{"formula": "AuAg2CuIn", "sg": "R3m", "xc": "r²SCAN", "electronic density of states near the Fermi level (within about 0.2 eV) [states/eV per atom]": 0.281}
{"formula": "Pb2NiN2", "sg": "I4/mmm", "case": "at 4 GPa", "xc": "vdW-DF2", "electronic density of states near the Fermi level (within about 0.2 eV) [states/eV per atom]": 0.617}
{"formula": "Ag3Sn", "sg": "Fm-3m", "xc": "DFT-LDA", "electronic density of states near the Fermi level (within about 0.2 eV) [states/eV per atom]": 0.218, "average vF [10⁵ m/s]": 11.71}
{"formula": "rock-salt scandium arsenide", "sg": "Fm-3m, No. 225", "xc": "GGA-PBEsol", "electronic density of states near the Fermi level (within about 0.2 eV) [states/eV per atom]": 0.139}
{"formula": "iridium nickel germanide IrNiGe", "sg": "P6₃/mmc, No. 194", "xc": "DFT-LDA", "electronic density of states near the Fermi level (within about 0.2 eV) [states/eV per atom]": 0.558}
{"formula": "molybdenum", "sg": "Im-3m, No. 229", "case": "at 10 GPa", "xc": "r²SCAN+rVV10", "electronic density of states near the Fermi level (within about 0.2 eV) [states/eV per atom]": 0.551, "average vF [10⁵ m/s]": 8.682, "unscreened plasma energy averaged over polarisation directions [eV]": 9.029, "mean ρ0 × λ over crystal directions [10⁻¹⁶ Ω m²]": 5.977, "experimental value": "Mo (Im-3m): product of resistivity and mean free path 6.2 10⁻¹⁶ Ω m² (film, 295 K, by Fuchs' model, Fuchs-Sondheimer fit of resistivity against thickness); Mo (Im-3m) at ambient pressure: plasma energy 5.78 eV (from infrared Drude fit, optical)"}
{"formula": "LiBTe₂", "sg": "P3m1, No. 156", "xc": "PBE+D3(BJ)", "electronic density of states near the Fermi level (within about 0.2 eV) [states/eV per atom]": 0.331, "average vF [10⁵ m/s]": 3.775}
{"formula": "tantalum niobium tungsten carbide TaNb₂WC₄", "sg": "Pmm2, No. 25", "case": "+3% biaxial strain in the (001) plane", "xc": "GGA-PBE", "electronic density of states near the Fermi level (within about 0.2 eV) [states/eV per atom]": 0.682}
{"formula": "strontium iron tantalum oxide Sr₂FeTaO₆", "sg": "P4/mmm, No. 123", "case": "-0.8% uniaxial strain along [100]", "xc": "r²SCAN", "electronic density of states near the Fermi level (within about 0.2 eV) [states/eV per atom]": 0.146, "degree of spin polarisation around EF [%]": -68.05, "maximum spin magnetic moment on a single atom [μ_B]": 4.003, "strain energy per atom [meV/atom]": 0.892, "axial stress under uniaxial loading (tensile positive) [GPa]": -2.667}
{"formula": "gadolinium yttrium germanide GdYGe₂", "sg": "Amm2, No. 38", "case": "+1% biaxial strain in the (100) plane, other dimensions held", "xc": "GGA-PBEsol", "electronic density of states near the Fermi level (within about 0.2 eV) [states/eV per atom]": 0.574, "average vF [10⁵ m/s]": 3.986, "degree of spin polarisation around EF [%]": -12.96, "maximum spin magnetic moment on a single atom [μ_B]": 6.998, "strain energy per atom [meV/atom]": 2.805, "mean in-plane normal stress in the tension-positive convention [GPa]": 1.979}
{"formula": "NbPtS₂Se₂", "sg": "P2/m, No. 10", "case": "on the lattice of VPtS2Se2", "xc": "PBE+D3(BJ)", "electronic density of states near the Fermi level (within about 0.2 eV) [states/eV per atom]": 0.660}
{"formula": "Fe-Co-Pt-Ru compound Fe₂CoPt₂Ru₃", "sg": "Pmm2, No. 25", "case": "on the lattice of Fe2CoPt2Ni3", "xc": "PW91", "electronic density of states near the Fermi level (within about 0.2 eV) [states/eV per atom]": 1.205, "degree of spin polarisation around EF [%]": 4.48, "maximum spin magnetic moment on a single atom [μ_B]": 2.454}
{"formula": "Li-Ag-Al compound Li₂AgAl", "sg": "F-43m, No. 216", "case": "on the lattice of Li2AgIn", "xc": "WC", "electronic density of states near the Fermi level (within about 0.2 eV) [states/eV per atom]": 0.349, "average vF [10⁵ m/s]": 9.500}
{"formula": "CsGaOS", "sg": "Pmm2, No. 25", "case": "on the lattice of CsGaOSe", "xc": "GGA-PBEsol", "electronic density of states near the Fermi level (within about 0.2 eV) [states/eV per atom]": 0.102}
{"formula": "Ta₂GaC MAX phase", "sg": "P6₃/mmc, No. 194", "xc": "GGA-PBEsol", "electronic density of states near the Fermi level (within about 0.2 eV) [states/eV per atom]": 0.378}
{"formula": "VTaC2", "sg": "P4/mmm", "xc": "GGA-PBEsol", "electronic density of states near the Fermi level (within about 0.2 eV) [states/eV per atom]": 0.486, "average vF [10⁵ m/s]": 5.334}
{"formula": "GeC", "sg": "Fm-3m", "case": "on the lattice of SiC", "xc": "GGA-PBE", "electronic density of states near the Fermi level (within about 0.2 eV) [states/eV per atom]": 0.256, "average vF [10⁵ m/s]": 6.620, "GH [GPa]": 247.8, "E_VRH [GPa]": 623.1, "stiffness matrix element C11 [GPa]": 752.4, "stiffness matrix element C12 [GPa]": 264.7}
{"formula": "B1 vanadium monocarbide", "case": "+0.8% biaxial strain in the (001) plane", "xc": "r²SCAN", "electronic density of states near the Fermi level (within about 0.2 eV) [states/eV per atom]": 0.551, "average vF [10⁵ m/s]": 4.798, "strain energy per atom [meV/atom]": 2.522, "mean in-plane normal stress in the tension-positive convention [GPa]": 5.693}
{"formula": "B2 HfRu", "xc": "GGA-PBE", "electronic density of states near the Fermi level (within about 0.2 eV) [states/eV per atom]": 0.231, "average vF [10⁵ m/s]": 6.955, "unscreened plasma energy averaged over polarisation directions [eV]": 4.148, "mean ρ0 × λ over crystal directions [10⁻¹⁶ Ω m²]": 23.01}
{"formula": "VNbCSi", "sg": "R3m", "xc": "r²SCAN", "electronic density of states near the Fermi level (within about 0.2 eV) [states/eV per atom]": 0.895, "average vF [10⁵ m/s]": 3.481}
{"formula": "TaMoS₂Se₂", "sg": "P3m1, No. 156", "case": "-2.25% biaxial strain in the (0001) plane, other dimensions held", "xc": "DFT-LDA", "electronic density of states near the Fermi level (within about 0.2 eV) [states/eV per atom]": 0.440}
{"formula": "Ge₅Sn", "sg": "R32, No. 155", "xc": "GGA-PBE", "electronic density of states near the Fermi level (within about 0.2 eV) [states/eV per atom]": 0.500}
{"formula": "Mn3Sn", "sg": "P63/mmc", "xc": "DFT-LDA", "electronic density of states near the Fermi level (within about 0.2 eV) [states/eV per atom]": 1.269, "degree of spin polarisation around EF [%]": 50.38, "maximum spin magnetic moment on a single atom [μ_B]": 1.438, "experimental value": "ordered moment 3 μB (for Mn, by neutron diffraction)"}
{"formula": "delta1-molybdenum mononitride", "case": "-1% biaxial strain in the (10-10) plane", "xc": "GGA-PBEsol", "electronic density of states near the Fermi level (within about 0.2 eV) [states/eV per atom]": 0.517, "average vF [10⁵ m/s]": 6.512, "strain energy per atom [meV/atom]": 5.095, "mean in-plane normal stress in the tension-positive convention [GPa]": -8.366}
{"formula": "niobium tungsten oxide NbWO₄", "case": "two-dimensional structure", "xc": "GGA-PBE", "electronic density of states near the Fermi level (within about 0.2 eV) [states/eV per atom]": 0.332}
{"formula": "Cu6ZnGe", "sg": "P-6m2", "case": "+2% uniaxial strain along [0001], other dimensions held", "xc": "DFT-LDA", "electronic density of states near the Fermi level (within about 0.2 eV) [states/eV per atom]": 0.299}
{"formula": "hafnium molybdenum nitride Hf₂MoN₃", "sg": "P-3m1, No. 164", "case": "+2.4% biaxial strain in the (0001) plane, other dimensions held", "xc": "GGA-PBE", "electronic density of states near the Fermi level (within about 0.2 eV) [states/eV per atom]": 0.508, "mean in-plane normal stress in the tension-positive convention [GPa]": 12.24}
{"formula": "hafnium titanium nitride Hf₃TiN₄", "sg": "R-3m, No. 166", "xc": "SCAN", "electronic density of states near the Fermi level (within about 0.2 eV) [states/eV per atom]": 0.315}
{"formula": "tantalum molybdenum silicide Ta₂MoSi₆", "sg": "C222, No. 21", "xc": "PW91", "electronic density of states near the Fermi level (within about 0.2 eV) [states/eV per atom]": 0.292}
{"formula": "SnZr2CGe2", "sg": "P3m1", "xc": "rev-vdW-DF2", "electronic density of states near the Fermi level (within about 0.2 eV) [states/eV per atom]": 0.555}
{"formula": "magnesium mercury zinc selenide MgHgZnSe₃", "sg": "P3m1, No. 156", "xc": "GGA-PBEsol", "remark": "doubtful", "electronic density of states near the Fermi level (within about 0.2 eV) [states/eV per atom]": 0.253}
{"formula": "Ag-Au-Cu-Al compound AgAuCu₃Al₅", "sg": "Cm, No. 8", "case": "-3% biaxial strain in the (100) plane, other dimensions held", "xc": "GGA-PBE", "electronic density of states near the Fermi level (within about 0.2 eV) [states/eV per atom]": 0.215, "mean in-plane normal stress in the tension-positive convention [GPa]": -8.775}